{"formula": "CoPdAgIn", "sg": "Pmmm", "xc": "vdW-DF-C09", "remark": "doubtful: it relaxed to a cell whose proportions differ from the given one's by over 8%", "V/N [Å3/atom]": 15.4}
{"formula": "Hf2CN4", "sg": "P-3m1, #164", "case": "uniaxial strain ∥ [0001]: +1%", "xc": "DFT (r2SCAN)", "energy relative to the unstrained structure [meV/atom]": 1.014, "uniaxial tensile stress (negative in compression) [GPa]": 2.859}
{"formula": "Ba3SnTe4", "sg": "Pm-3m, #221", "xc": "DFT (PBEsol)", "average electron effective mass [m₀]": 0.14}
{"formula": "ScPdAg", "sg": "I4mm, #107", "xc": "rev-vdW-DF2", "density of electronic states g(E) within roughly 0.2 eV on either side of the Fermi level [states/eV per atom]": 0.599, "average vF [10⁵ m/s]": 4.237}
{"formula": "SrSnSO6", "sg": "P312, #149", "xc": "hybrid DFT (HSE06)", "calculated Eg^dir [eV]": 4.834}
{"formula": "GaB2N2P", "sg": "I-4m2, #119", "xc": "DFT (PBEsol)", "remark": "without LO-TO splitting", "highest Γ-point phonon frequency [cm⁻¹]": 928}
{"formula": "ferruccite (NaBF4)", "sg": "Cmcm", "case": "at 1.5 GPa", "xc": "r2SCAN-L", "calculated Eg^dir [eV]": 9.120}
{"formula": "Mg3Nb2O8", "sg": "R-3m", "case": "on the lattice of Mg3V2O8", "xc": "hybrid DFT (HSE06)", "calculated Eg^dir [eV]": 5.983}
{"formula": "Cs2Rb2KNa3S4", "sg": "Fmm2, #42", "xc": "DFT (r2SCAN)", "mean separation ⟨d⟩ between potassium and its 4 closest neighbors [Å]": 3.018}
{"formula": "Cd6S4TeSe", "sg": "Cm", "xc": "DFT (PBEsol)", "V/N [Å3/atom]": 26.6}
{"formula": "YZr2B6", "sg": "P6/mmm, #191", "xc": "optB86b-vdW", "calculated band gap [eV]": 0.00}
{"formula": "Al4AsSb3", "sg": "P-4m2, #115", "xc": "PET-OMAD-S (machine-learned potential)", "remark": "without LO-TO splitting", "highest Γ-point phonon frequency [cm⁻¹]": 342}
{"formula": "GaVO4 (gallium vanadate)", "sg": "I41/a, #88", "xc": "hybrid DFT (HSE06)", "remark": "doubtful: it relaxed to a cell whose proportions differ from the given one's by over 8%", "E_f [eV/atom]": -2.09}
{"formula": "In2Al2PSb3", "sg": "R3m, #160", "xc": "DFT (r2SCAN)", "E_f [eV/atom]": -0.25}
{"formula": "Sn8Si7C", "sg": "R3m, #160", "xc": "DFT (r2SCAN)", "lowest Γ-point phonon frequency excluding acoustic modes (imaginary reported as negative) [cm⁻¹]": 27.92}
{"formula": "K2SrIn", "sg": "P4/mmm, #123", "xc": "hybrid DFT (HSE06)", "calculated band gap [eV]": 0.00}
{"formula": "Al3NPAs", "sg": "P3m1", "xc": "hybrid DFT (HSE06)", "remark": "doubtful: the gap is so narrow that the bands may be inverted", "harmonic average of the effective mass of holes over crystal directions [m₀]": 0.278}
{"formula": "Sc3Ir2In3", "sg": "P-62m, #189", "xc": "DFT (r2SCAN)", "ab-plane electron-phonon resistivity at 300 K [uOhm cm]": 30.46, "phonon-limited resistivity along the c axis at 300 K [uOhm cm]": 17.42, "electron-phonon coupling parameter": 0.467, "electron mean free path (EMFP) at 300 K [nm]": 5.714}
{"formula": "MAX-phase V2CGe", "case": "at 6 GPa", "xc": "DFT (PBEsol)", "density of electronic states g(E) within roughly 0.2 eV on either side of the Fermi level [states/eV per atom]": 0.643}
{"formula": "KO (potassium peroxide)", "sg": "P42/mnm, #136", "measured": "KO (Cmce): volume 19.10 Å³/atom (diffraction)", "xc": "WC", "V/N [Å3/atom]": 21.7}
{"formula": "LiVSe3", "sg": "Cm", "xc": "DFT (PBEsol)", "remark": "doubtful", "average electronic part of the relative permittivity": 9.600, "static refractive index n(0) averaged over directions": 3.098}
{"formula": "Sr2Cd2SiGe", "sg": "P4mm", "case": "on the lattice of Sr2Mg2SiGe", "xc": "DFT (PBEsol)", "remark": "without LO-TO splitting", "highest Γ-point phonon frequency [cm⁻¹]": 218}
{"formula": "Mg2ZnN2", "sg": "I4/mmm, #139", "case": "uniaxial strain ∥ [100]: +1%", "xc": "PBE0-1/3", "calculated band gap [eV]": 2.58}
{"formula": "LuAl", "sg": "Pm-3m", "case": "-0.8% uniaxial strain along [001]", "xc": "optB86b-vdW", "V/N [Å3/atom]": 21.2}
{"formula": "BaCrNiAs2", "sg": "I-4m2, #119", "xc": "DFT (r2SCAN)", "remark": "doubtful", "E_f [eV/atom]": -0.78}
{"formula": "Rb2LaBiS4", "sg": "P2/m, #10", "case": "at 4 GPa", "xc": "DFT (r2SCAN)", "V/N [Å3/atom]": 27.5}
{"formula": "Sr6In2GaSi3", "sg": "C2", "xc": "SG4", "E_f [eV/atom]": -0.43}
{"formula": "Ba2N2I", "sg": "C2/c", "case": "on the lattice of Ba2N2Br", "xc": "BEEF-vdW", "density of electronic states g(E) within roughly 0.2 eV on either side of the Fermi level [states/eV per atom]": 0.466}
{"formula": "Ga4PAs3", "sg": "P-4m2, #115", "xc": "DFT (r2SCAN)", "Debye temperature (elastic) [K]": 370.6}
{"formula": "Cs3Au3P2", "sg": "R-3m", "xc": "DFT (r2SCAN)", "harmonic average of the effective mass of holes over crystal directions [m₀]": 0.683}
{"formula": "PbGe9Si2", "sg": "P3m1", "xc": "DFT (PBEsol)", "incompressibility [GPa]": 65}
{"formula": "delafossite silver indium oxide", "sg": "R-3m, #166", "case": "uniaxial strain ∥ [1-100]: -1.2%", "measured": "unstrained AgInO2 (3-layer polytype, R-3m): smallest direct gap 3.0 eV (powder, diffuse reflectance)", "xc": "HSEsol", "calculated Eg^dir [eV]": 2.595, "energy relative to the unstrained structure [meV/atom]": 0.978, "uniaxial tensile stress (negative in compression) [GPa]": -1.819}